DFT results

According to HSE06, indium(III) sulfide (R-3c) has a calculated maximum bandgap in the neighbourhood of the Fermi energy of 1.451 eV and a calculated ε(lowest unoccupied) − ε(highest occupied) of 1.451 eV. In experiments on In2S3 (β, I41/amd), the band gap is 2.0 eV.
According to HSE06, Ge substituting for P in Cu3PSe4 (I-42m) (1 in 4) has a calculated maximum bandgap in the neighbourhood of the Fermi energy of 0.692 eV and a calculated ε(lowest unoccupied) − ε(highest occupied) of 0.000 eV. As measured, undoped Cu3PSe4 (Pmn21) has a band gap of 1.35 eV (optical band gap).
At the B3PW91 level, Se substituting for S (site 6 of 8) in Mg3Cd2Zn3S8 (Pm) (1 in 16) shows a calculated maximum bandgap in the neighbourhood of the Fermi energy of 3.273 eV and a calculated ε(lowest unoccupied) − ε(highest occupied) of 3.273 eV.
According to HSE06, Ga(Al) in SrAl2P2 (P63/mmc) (1 in 12) (remark: doubtful) has a calculated maximum bandgap in the neighbourhood of the Fermi energy of 0.647 eV.
According to r2SCAN, RbKNaSb (F-43m) has a calculated maximum bandgap in the neighbourhood of the Fermi energy of 1.322 eV and a calculated ε(lowest unoccupied) − ε(highest occupied) of 1.322 eV.
According to M08-HX, Te(Se) (next to 2 Sn and 1 Ti) in TiSnSe4 (P2/c) (6.25% Te) has a calculated maximum bandgap in the neighbourhood of the Fermi energy of 2.714 eV and a calculated ε(lowest unoccupied) − ε(highest occupied) of 2.714 eV.
At the DD-r²SCANH level, a neutral Ga-on-In antisite (site 5 of 5) in In5Ga3Te2Se6 (P3m1) (48-atom cell) shows a calculated maximum bandgap in the neighbourhood of the Fermi energy of 0.976 eV and a calculated ε(lowest unoccupied) − ε(highest occupied) of 0.976 eV.
According to PBEsol, a neutral Al vacancy (site 1 of 6) in ScGaAl6N8 (Pm) (32-atom cell) (remark: doubtful: the cell, or its vacuum, may be too small for this result) has a calculated maximum bandgap in the neighbourhood of the Fermi energy of 2.305 eV and a calculated ε(lowest unoccupied) − ε(highest occupied) of 0.162 eV.
According to GW (G₀W₀@r²SCAN), Mg3Cd4ZnO8 (Pmm2) has a calculated maximum bandgap in the neighbourhood of the Fermi energy of 1.905 eV and a calculated ε(lowest unoccupied) − ε(highest occupied) of 1.905 eV.
According to TASK, S(F) in strontium monofluorophosphate (P21/c) (1 in 4) has a calculated maximum bandgap in the neighbourhood of the Fermi energy of 6.021 eV and a calculated ε(lowest unoccupied) − ε(highest occupied) of 1.129 eV.
According to mBEEF, Hf3ZrS5Se3 (P3m1) has a calculated maximum bandgap in the neighbourhood of the Fermi energy of 0.574 eV and a calculated ε(lowest unoccupied) − ε(highest occupied) of 0.574 eV.
According to HSE06, HfZr3O8 (I-42m) has a calculated maximum bandgap in the neighbourhood of the Fermi energy of 5.828 eV and a calculated ε(lowest unoccupied) − ε(highest occupied) of 5.828 eV.
According to vdW-DF2, a neutral O interstitial in Sr2HfTe4 (Pbam) (28-atom cell) has a calculated maximum bandgap in the neighbourhood of the Fermi energy of 0.631 eV and a calculated ε(lowest unoccupied) − ε(highest occupied) of 0.631 eV.
At the DD-r²SCANH level, Se(O) (next to 1 Bi and 2 Mg) in MgBi2O4 (C2/m) (1 in 16) shows a calculated maximum bandgap in the neighbourhood of the Fermi energy of 3.341 eV and a calculated ε(lowest unoccupied) − ε(highest occupied) of 3.341 eV.
According to B1WC, post-perovskite magnesium metasilicate has a calculated maximum bandgap in the neighbourhood of the Fermi energy of 6.822 eV and a calculated ε(lowest unoccupied) − ε(highest occupied) of 6.822 eV. When MgSiO3 (enstatite, Pbca) is measured, the band gap is 8.8 eV (300 K, normal-incidence specular reflectance).
At the HSE06 level, neutral V(In) (site 3 of 4) in In4Al3P5Sb2 (Cm) (42-atom cell) (remark: doubtful: a hybrid seldom loses a moment, so this one has probably kept a false state from its start) shows a calculated maximum bandgap in the neighbourhood of the Fermi energy of 0.339 eV, a calculated ε(lowest unoccupied) − ε(highest occupied) of 0.000 eV, a cell spin magnetic moment of 0.000 μ_B and a largest single-site spin moment (m_max) of 0.064 μ_B.
At the CAM-B3LYP level, CrPO4F (C2/c) (remark: doubtful) shows a calculated maximum bandgap in the neighbourhood of the Fermi energy of 4.663 eV.
At the HSE06 level, Ta(Hf) in a sheet of HfTiS4 (1 in 6) shows a calculated maximum bandgap in the neighbourhood of the Fermi energy of 1.037 eV and a calculated ε(lowest unoccupied) − ε(highest occupied) of 0.000 eV.
According to DD-RSH-CAM, neutral V(B) in HgB2SnO6 (R-3) (40-atom cell) (remark: doubtful) has a calculated maximum bandgap in the neighbourhood of the Fermi energy of 4.396 eV.
At the r²SCAN+D3(BJ)-ATM level, BaSrSe2O6 (R-3) shows a calculated maximum bandgap in the neighbourhood of the Fermi energy of 4.719 eV and a calculated ε(lowest unoccupied) − ε(highest occupied) of 4.719 eV.
At the RS-DDH level, YSc6InN8 (R3m) shows a calculated maximum bandgap in the neighbourhood of the Fermi energy of 0.980 eV and a calculated ε(lowest unoccupied) − ε(highest occupied) of 0.980 eV.
At the PBEsol level, As(O) in spinel magnesium orthosilicate (1 in 16) shows a calculated maximum bandgap in the neighbourhood of the Fermi energy of 1.171 eV and a calculated ε(lowest unoccupied) − ε(highest occupied) of 0.000 eV. Experiment gives undoped Mg2SiO4 (forsterite, Pnma) an optical gap of 7.5 eV (single crystal, onset of absorption, possibly excitonic, band gap may be higher, optical transmission).
At the HSE06 level, W2MoSe2Te4 (P-6m2) shows a calculated maximum bandgap in the neighbourhood of the Fermi energy of 0.369 eV and a calculated ε(lowest unoccupied) − ε(highest occupied) of 0.369 eV.
According to WC, Al15SiP12As4 (Imm2) has a calculated maximum bandgap in the neighbourhood of the Fermi energy of 1.235 eV and a calculated ε(lowest unoccupied) − ε(highest occupied) of 0.000 eV.